{"formula": "KCo2Zn9", "sg": "P6/mmm", "xc": "DFT (PBEsol)", "density [g/cm³]": 6.080, "mean distance to the nearest neighbour [Å]": 2.486, "lattice constant a [Å]": 7.997, "lattice constant c [Å]": 3.676, "mean distance from the Zn site to its first shell of neighbours [Å]": 2.719}
{"formula": "MnPd", "sg": "R-3m", "xc": "DFT (PBE)", "remark": "not the ground state", "density [g/cm³]": 8.805, "mean distance to the nearest neighbour [Å]": 2.700, "lattice constant a [Å]": 2.871, "lattice constant c [Å]": 12.79, "mean distance from the Mn site to its 12 nearest neighbours [Å]": 2.786}
{"formula": "CuPt2O3", "sg": "I4/mmm", "xc": "DFT (PBE)", "density [g/cm³]": 11.89, "mean distance to the nearest neighbour [Å]": 2.134, "lattice constant a [Å]": 3.240, "lattice constant c [Å]": 13.35, "mean distance from the Pt site to its 6 nearest neighbours [Å]": 2.246}
{"formula": "MoSSe", "sg": "P3m1", "xc": "rev-vdW-DF2", "density [g/cm³]": 6.047, "mean distance to the nearest neighbour [Å]": 2.468, "lattice constant a [Å]": 3.224, "lattice constant c [Å]": 6.316, "mean distance from the Mo site to its 6 nearest neighbours [Å]": 2.494}
{"formula": "PbSc2B2Se7", "sg": "R32", "xc": "r2SCAN meta-GGA", "density [g/cm³]": 3.526, "mean distance to the nearest neighbour [Å]": 2.167, "lattice constant a [Å]": 6.562, "lattice constant c [Å]": 33.02, "mean distance from the Se site to its first shell of neighbours [Å]": 2.073}
{"formula": "CrMo3N2", "sg": "C2/m", "xc": "DFT-LDA", "density [g/cm³]": 9.214, "mean distance to the nearest neighbour [Å]": 2.008, "lattice constant a [Å]": 8.932, "lattice constant b [Å]": 4.134, "lattice constant c [Å]": 8.034, "β of the conventional cell [°]": 116.6}
{"formula": "Sr2TiFeO6", "sg": "P4/mmm", "xc": "DFT (PBEsol)", "density [g/cm³]": 5.507, "mean distance to the nearest neighbour [Å]": 2.052, "lattice constant a [Å]": 3.860, "lattice constant c [Å]": 7.587, "mean distance from the Ti site to its 6 nearest neighbours [Å]": 1.936}
{"formula": "rhombohedral Bi", "sg": "R-3m", "xc": "DFT (PBE)", "density [g/cm³]": 9.489, "mean distance to the nearest neighbour [Å]": 3.105, "lattice constant a [Å]": 4.580, "mean distance from the Bi site to its 3 nearest neighbours [Å]": 3.105, "experiment": "density = 9.78 g/cm³ (rhombohedral, 293 K), a = 4.546, c = 11.862 Å (diffraction)"}
{"formula": "LiBaP", "sg": "P-6m2", "xc": "DFT (PBE)", "density [g/cm³]": 3.821, "mean distance to the nearest neighbour [Å]": 2.835, "lattice constant a [Å]": 4.417, "lattice constant c [Å]": 4.508, "mean distance from the P site to its 3 nearest neighbours [Å]": 2.550}
{"formula": "GeSi5C6", "sg": "P31m", "xc": "DFT (PBE)", "density [g/cm³]": 3.664, "mean distance to the nearest neighbour [Å]": 1.901, "lattice constant a [Å]": 5.398, "lattice constant c [Å]": 5.120, "mean distance from the Ge site to its 4 nearest neighbours [Å]": 1.985}
{"formula": "TlGaTe2", "sg": "I4/mcm", "xc": "r2SCAN meta-GGA", "density [g/cm³]": 6.922, "mean distance to the nearest neighbour [Å]": 2.853, "lattice constant a [Å]": 8.589, "lattice constant c [Å]": 6.885, "mean distance from the Te site to its 2 nearest neighbours [Å]": 2.656, "experiment": "a = 8.429 Å"}
{"formula": "PdTe", "sg": "R-3m", "xc": "PBE+D3(BJ)", "density [g/cm³]": 8.843, "mean distance to the nearest neighbour [Å]": 2.612, "lattice constant a [Å]": 4.003, "lattice constant c [Å]": 19.00, "mean distance from the Pd site to its 6 nearest neighbours [Å]": 2.652, "experiment": "PdTe (kotulskite, nickeline type, P63/mmc): density = 9.18 g/cm³"}
{"formula": "HfTiS4", "sg": "P-3m1", "xc": "PBE+D3(BJ)", "density [g/cm³]": 4.921, "mean distance to the nearest neighbour [Å]": 2.479, "lattice constant a [Å]": 3.498, "lattice constant c [Å]": 11.29, "mean distance from the Hf site to its 6 nearest neighbours [Å]": 2.518}
{"formula": "B2NAs", "sg": "C2/m", "xc": "rev-vdW-DF2", "density [g/cm³]": 4.196, "mean distance to the nearest neighbour [Å]": 1.634, "lattice constant a [Å]": 13.08, "lattice constant b [Å]": 2.615, "lattice constant c [Å]": 5.370, "β of the conventional cell [°]": 107.7}
{"formula": "LiRhAl2", "sg": "Fm-3m", "xc": "DFT (PBEsol)", "density [g/cm³]": 5.083, "mean distance to the nearest neighbour [Å]": 2.590, "lattice constant a [Å]": 5.982, "mean distance from the Rh site to its 8 nearest neighbours [Å]": 2.590, "experiment": "a = 5.977 Å (diffraction)"}
{"formula": "ScTiTaO6", "sg": "P4_2nm", "xc": "DFT (PBE)", "density [g/cm³]": 5.862, "mean distance to the nearest neighbour [Å]": 1.991, "lattice constant a [Å]": 4.754, "lattice constant c [Å]": 9.268, "mean distance from the Sc site to its 6 nearest neighbours [Å]": 2.118}
{"formula": "LaLuAl2O6", "sg": "R32", "xc": "DFT-LDA", "density [g/cm³]": 7.649, "mean distance to the nearest neighbour [Å]": 1.956, "lattice constant a [Å]": 5.244, "lattice constant c [Å]": 12.69, "mean distance from the Lu site to its 3 nearest neighbours [Å]": 2.187}
{"formula": "alpha-quartz SiO2", "sg": "P3_221", "xc": "DFT (PBEsol)", "density [g/cm³]": 2.592, "mean distance to the nearest neighbour [Å]": 1.617, "lattice constant a [Å]": 4.950, "lattice constant c [Å]": 5.441, "shortest distance from Si to another atom [Å]": 1.617, "experiment": "density = 2.65 g/cm³ (β-quartz (low-temperature form, trigonal), 293 K), a = 4.913, c = 5.404 Å (quartz (low, below 573 C))"}
{"formula": "Sc2Ru3Fe3C2", "sg": "P-4m2", "xc": "DFT (PBE)", "density [g/cm³]": 7.763, "mean distance to the nearest neighbour [Å]": 2.128, "lattice constant a [Å]": 3.977, "lattice constant c [Å]": 7.908, "mean distance from the Fe site to its 2 nearest neighbours [Å]": 1.960}
{"formula": "HfSi2O6", "sg": "C222", "xc": "DFT (PBE)", "density [g/cm³]": 3.524, "mean distance to the nearest neighbour [Å]": 1.665, "lattice constant a [Å]": 5.215, "lattice constant b [Å]": 9.917, "lattice constant c [Å]": 6.025, "mean distance from the Hf site to its 4 nearest neighbours [Å]": 1.950}
{"formula": "vacancy-ordered double perovskite Rb2PtCl6", "sg": "Fm-3m", "xc": "DFT (PBEsol)", "density [g/cm³]": 3.981, "mean distance to the nearest neighbour [Å]": 2.581, "lattice constant a [Å]": 9.884, "mean distance from the Rb site to its 12 nearest neighbours [Å]": 3.498, "experiment": "density = 3.94 g/cm³ (cubic, 291 K), a = 9.88 Å (K2PtCl6 type)"}
{"formula": "cubic perovskite SrTiO3", "xc": "r2SCAN meta-GGA", "density [g/cm³]": 5.109, "mean distance to the nearest neighbour [Å]": 2.115, "lattice constant a [Å]": 3.907, "mean distance from the Sr site to its 12 nearest neighbours [Å]": 2.763, "experiment": "density = 5110 kg/m³ (298 K), a = 3.9 Å (cubic perovskite, ceramic, 298 K, powder XRD)"}
{"formula": "cubic CsO4Cl", "sg": "F-43m", "case": "ε_biax = +1.6% in the (001) plane", "xc": "DFT (PBE)", "density [g/cm³]": 2.853, "mean distance to the nearest neighbour [Å]": 1.786, "shortest distance from Cs to its first shell of neighbours [Å]": 3.383, "longest distance from Cs to its first shell of neighbours [Å]": 3.472, "strain normal to the (001) plane [%]": -0.788, "experiment": "unstrained CsO4Cl (H0_2, Pnma): density = 3.327 g/cm³"}
{"formula": "PdB", "sg": "Pnma", "xc": "DFT (PBEsol)", "density [g/cm³]": 9.562, "mean distance to the nearest neighbour [Å]": 2.026, "lattice constant a [Å]": 6.166, "lattice constant b [Å]": 3.095, "lattice constant c [Å]": 4.267, "mean distance from the Pd site to its 7 nearest neighbours [Å]": 2.357}
{"formula": "NbTe", "sg": "P6_3/mmc", "xc": "DFT (PBEsol)", "density [g/cm³]": 8.019, "mean distance to the nearest neighbour [Å]": 2.767, "lattice constant a [Å]": 4.473, "lattice constant c [Å]": 5.271, "mean distance from the Nb site to its 8 nearest neighbours [Å]": 2.833}
{"formula": "ZnMnTe2", "sg": "P-3m1", "xc": "DFT (PBEsol)", "remark": "not the ground state", "density [g/cm³]": 6.840, "mean distance to the nearest neighbour [Å]": 2.828, "lattice constant a [Å]": 4.030, "lattice constant c [Å]": 6.480, "mean distance from the Zn site to its 8 nearest neighbours [Å]": 2.947}
{"formula": "MnCoC2O6", "sg": "R-3", "xc": "DFT (PBEsol)", "density [g/cm³]": 4.097, "mean distance to the nearest neighbour [Å]": 1.456, "lattice constant a [Å]": 4.676, "lattice constant c [Å]": 15.02, "mean distance from the Co site to its 6 nearest neighbours [Å]": 2.086}
{"formula": "Pb2HfRuO6", "sg": "P4/mmm", "xc": "r2SCAN meta-GGA", "density [g/cm³]": 9.881, "mean distance to the nearest neighbour [Å]": 2.163, "lattice constant a [Å]": 4.054, "lattice constant c [Å]": 8.079, "mean distance from the Ru site to its 6 nearest neighbours [Å]": 2.005}
{"formula": "Mo2STe3", "sg": "P3m1", "case": "P3m1 ordering, 18% unlike pairs", "xc": "rev-vdW-DF2", "density [g/cm³]": 7.155, "mean distance to the nearest neighbour [Å]": 2.634, "lattice constant a [Å]": 3.449, "lattice constant c [Å]": 27.34}
{"formula": "K2NiCl4", "sg": "P4/mmm", "xc": "r2SCAN meta-GGA", "density [g/cm³]": 2.317, "mean distance to the nearest neighbour [Å]": 2.486, "lattice constant a [Å]": 6.971, "lattice constant c [Å]": 4.111, "mean distance from the Ni site to its 4 nearest neighbours [Å]": 2.193}
{"formula": "Ca2NF", "sg": "R-3m", "xc": "DFT (PBE)", "density [g/cm³]": 2.980, "mean distance to the nearest neighbour [Å]": 2.455, "lattice constant a [Å]": 3.540, "lattice constant c [Å]": 17.43, "mean distance from the N site to its 6 nearest neighbours [Å]": 2.398}
{"formula": "CoCu", "sg": "R-3m", "xc": "DFT (PBEsol)", "density [g/cm³]": 9.289, "mean distance to the nearest neighbour [Å]": 2.466, "lattice constant a [Å]": 2.466, "lattice constant c [Å]": 12.47, "mean distance from the Cu site to its 12 nearest neighbours [Å]": 2.493}